TlInCd2F4Cl2 [I4mm], at 2 GPa
functional: evGW0@PBEsol
computed band gap: 3.5 eV

defect chalcopyrite In₂CdTe₄ [I4̄, #82], external pressure of 4 GPa
functional: vdW-DF3-opt2
volume: 32 Å³ per atom
measured: In2CdTe4 (I-4) at ambient pressure: volume 34.10 Å³/atom (diffraction)

wurtzite BeO [P63mc]
functional: r2SCAN
volume: 7 Å³ per atom
measured: volume 6.90 Å³/atom (diffraction)

tetragonal In₅CoY [P4/mmm, #123]
functional: MS1
density of states within about 0.2 eV of the Fermi level: 0.346 states/eV per atom

trigonal Al₂Zn₂MgBa [P3̄m1, #164]
functional: HSE06
remark: doubtful: it includes the strain energy of another functional's geometry
formation energy: -0.2 eV per atom

tetragonal Li₂NaBrI₂ [I4/mmm, #139], external pressure of 1 GPa
functional: MS1
volume: 26 Å³ per atom

monoclinic Cd₃MgS₂TeSe [Cm, #8]
functional: r2SCAN
mean distance from Se to its 4 nearest neighbours: 2.627 Å
mean distance from Te to its 4 nearest neighbours: 2.782 Å

Cs2PtS2 [Immm]
functional: HSE12s+SOC
lowest optical phonon at the zone centre (negative if imaginary): 44.12 cm⁻¹

tetragonal AgBPbO₄ [I4̄, #82]
functional: r2SCAN
volume: 14 Å³ per atom

monoclinic AlGa₂AsSe₃ [Cm, #8]
functional: PBEsol
formation energy: -0.6 eV per atom

orthorhombic AlGaNAs [P222₁, #17], -2% equibiaxial strain in (010)
functional: r2SCAN
longest distance from Ga to its first shell of neighbours: 2.075 Å
strain normal to the (010) plane: 2.194 %

rhombohedral Pt₃CoCa₂ [R3̄m, #166]
functional: HSE06
remark: not the ground state
computed band gap: 0.0 eV

wurtzite CdSe [P6₃mc, #186], +2% equibiaxial strain in (101̄0)
functional: TPSS
volume: 30 Å³ per atom
measured: unstrained CdSe (P63mc): volume 28.05 Å³/atom (diffraction)

tetragonal BiBa₂Rb₂Sb [P4̄m2, #115]
functional: r²SCAN+D3(BJ)-ATM
mean electron effective mass: 0.23 electron masses

Hf2ZnN [P63/mmc], at 6 GPa
functional: SCAN+rVV10
density of states within about 0.2 eV of the Fermi level: 0.376 states/eV per atom

orthorhombic AuCuAg₂Cs₄Te₄ [Imm2, #44]
functional: r2SCAN
longitudinal speed of sound in a polycrystal: 2.896 km/s
transverse speed of sound in a polycrystal: 1.640 km/s
elastic Debye temperature: 163.6 K